1. Pd4ZnPb (P-6m2, no. 187): LDA (VWN) theoretical band gap 0.0 eV
2. InGaAlP3 (P3m1, no. 156): GW (G0W0 from PBE) theoretical band gap 1.9 eV
3. ordered W0.5Mo0.5Co3 (P-6m2, no. 187), biaxial ε∥ = +1.6%, (11-20) plane: PBE total magnetic moment per atom 0.2 μ_B/atom
4. Ti6GaSn (P-6m2, no. 187): PET-OMat-S (machine-learned potential) heat of formation -0.3 eV per atom
5. ordered Ge0.5Si0.5O2 (P2, no. 3), under uniaxial strain of -1.5% in the [001] direction, other dimensions fixed: rigid-ion Morse (force field) strain energy 0.635 meV/atom, uniaxial stress (tension positive) -0.942 GPa
6. cubic Sr2NiWO6 (Fm-3m), -2.4% biaxial strain in the (111) plane: PBEsol largest single-site spin moment (m_max) 1.598 Bohr magnetons, strain energy 13.27 meV/atom, mean in-plane stress (negative in compression) -7.284 GPa [experiment: unstrained Sr2NiWO6 (tetragonal B-site ordered double perovskite, I4/m): ordered moment 1.9 μB (for Ni, 1.5 K, neutron powder diffraction)]
7. TiSn2SiO8 (P3m1, no. 156), external pressure of 3 GPa: PBEsol effective mass of electrons 0.78 m0
8. GeAsSe, two-dimensional crystal, in-plane uniaxial ε = +2%, ⊥ shortest lattice translation: PBE (remark: without LO-TO splitting) maximum zone-center phonon frequency (no LO-TO splitting) 312 cm-1
9. ordered W0.5Mo0.5C (Pmm2, no. 25), uniaxial strain ε = +1.6% along [010]: PBE density of states N(E) averaged over approximately EF ± 0.2 eV 0.189 states/eV per atom, Fermi-surface average of vF 4.830 10⁵ m/s
10. GeZn6O7 (C2/m, no. 12): LDA effective mass of electrons 0.37 m0
11. LiSbO3 (R-3, no. 148): r²SCAN density 5.184 g cm⁻³, mean nearest-neighbour distance 1.994 Å, unit cell dimension a 5.211 Å, length of lattice vector c 14.44 Å, mean distance between the antimony site and the 6 closest atoms 1.996 Å [experiment: c = 14.57 Å (powder)]
12. CdZnS2 (P3m1), +4.5% biaxial strain in the (0001) plane, other dimensions held: HSE06@PBE theoretical min. direct gap 2.048 eV